First-principles data

Li4SiGeS6 (Cm) by PET-MAD-S 1.6 (machine-learned potential) → atomic volume 19.7 A^3/atom
BaAu2As2 (P21/m) by r²SCAN+rVV10 (remark: doubtful: it includes the strain energy of another functional's geometry) → ΔHf -0.64 eV/atom
InGa5Al2P2As6 (Fmm2), biaxially strained by -4.5% in the (001) plane by HSE06 → theoretical minimum direct band gap 1.800 eV
Mo-Al compound MoAl5 (R-3c) by HSE06 → atomic volume 15.2 A^3/atom; vs experiment: volume 15.47 Å³/atom (diffraction)
Co-Zn-Ga compound Co9ZnGa2 (P4/mmm), keeping the Cu9ZnGa2 lattice by r²SCAN → total magnetic moment per atom 1.30 μB per atom
Cr-Rh-Au compound CrRh6Au (P4/mmm) by WC → theoretical VBM–CBM gap 0.00 eV
Pb4ZnSeTe4 (Cm) by r²SCAN → atomic volume 34.0 A^3/atom
double perovskite strontium aluminum tantalate, -1% axial strain in the [110] direction by PBEsol → threshold energy for strong absorption (10 per micrometer) 4.427 eV, R(589 nm) 13.78 %, refractive index n (λ = 589 nm) 2.181, 589 nm extinction coefficient 0.000, refractive index n (λ = 193 nm) 1.994, 193 nm extinction coefficient 0.561
SrOsFeO6 (P-31m) by SevenNet-l3i5 (machine-learned potential) (remark: not the ground state; without LO-TO splitting) → ω_max(Γ) 579 cm-1
Hf3Ru4Zn (R-3m) by PET-OMat-S (machine-learned potential) → elastic modulus C44 76.29 GPa, Poisson's ratio νH in the Hill approximation 0.317, polycrystalline longitudinal elastic wave velocity vl 4.762 km s⁻¹, isotropic aggregate VS 2.465 km s⁻¹, Debye temperature from elastic constants 324.8 K
Pb2Cd3Se3Te2 (R3m) by PBEsol → ΔHf -0.34 eV/atom
Hf-Mn-Co compound Hf5Mn4Co (P4/mmm), keeping the Ti5Mn4Co lattice by PBEsol+DMFT → long-time d-shell moment in the paramagnet (maximum over sites) 0.315 Bohr magnetons, maximum equal-time d-shell moment 1.809 Bohr magnetons, quasi-particle mass in units of the bare band mass 1.305